Computed values

B3 MgTe, (110) surface plane, 4.6 Å thin film by HSE06@PBE -> calculated E_gap 3.6 eV [lab value: bulk MgTe (F-43m): band gap = 3.5 eV (quoted in the Experimental column of Table 1)]
CuHf2Pt [P4/mmm], (110) surface plane, 9.4 Å thin film by DFT (PBEsol) -> calculated E_gap 0.0 eV
norsethite BaC2MgO6 [R-3m], (11-20) surface plane, 7.5 Å thin film by HSE06@PBE -> calculated E_gap 5.7 eV
GeSb2SeTe3 [R3m], 2D form, 2-layer by hybrid DFT (HSE06) -> calculated E_gap 0.0 eV
Se4Ta [P4/mcc] by LDA (VWN) -> calculated E_gap 0.0 eV
ordered Si1.5Ge0.5C [I-4m2] by PBEsol+D3(BJ) -> calculated E_gap 0.0 eV
orthorhombic H2Sr by DFT (PBE) -> calculated E_gap 3.2 eV
BiSbSeTe2 [R3m], 2D form, 2-layer by r2SCAN+D3(BJ) -> calculated E_gap 0.6 eV